{"compound": "SbSiTe₃", "space_group": "R3̄, rhombohedral", "method": "r2SCAN+rVV10", "calculated minimum direct energy gap [eV]": 0.71, "experiment": "band gap = 0.6 eV (powder, optical absorption edge)"}
{"compound": "Rb₂HgSnTe₄", "space_group": "I4̄2m, tetragonal", "method": "DFT-HSE06", "calculated minimum direct energy gap [eV]": 1.68, "bandgap calculated with spin–orbit coupling (SOC) [eV]": 1.08}
{"compound": "BaSnS₂", "space_group": "P2₁/c, monoclinic", "method": "DFT-HSE06", "calculated minimum direct energy gap [eV]": 2.36, "mass per unit volume [g/cm³]": 4.48, "energy above the convex hull of competing phases [meV/atom]": -21, "experiment": "band gap = 2.4 eV (monoclinic), density = 4.65 g/cm³ (monoclinic, calculated from X-ray cell)"}
{"compound": "Ra₂NF", "space_group": "R3̄m, rhombohedral", "method": "DFT-HSE06", "calculated minimum direct energy gap [eV]": 1.81}
{"compound": "CaPtO3", "space_group": "Cmcm", "method": "DFT-HSE06", "calculated minimum direct energy gap [eV]": 3.21, "bandgap calculated with spin–orbit coupling (SOC) [eV]": 3.14}
{"compound": "Bi₂Ge₂S₅", "space_group": "P3̄m1, trigonal", "method": "r2SCAN+D4", "calculated minimum direct energy gap [eV]": 0.87}
{"compound": "Mn₂FeTaO₆", "space_group": "R3, rhombohedral", "method": "DFT-HSE06", "calculated minimum direct energy gap [eV]": 3.04, "bandgap calculated with spin–orbit coupling (SOC) [eV]": 3.00, "mass per unit volume [g/cm³]": 6.52, "energy above the convex hull of competing phases [meV/atom]": 11}
{"compound": "HfP₂S₆", "space_group": "Fdd2, orthorhombic", "method": "DFT-HSE06", "calculated minimum direct energy gap [eV]": 3.38, "bandgap calculated with spin–orbit coupling (SOC) [eV]": 3.30}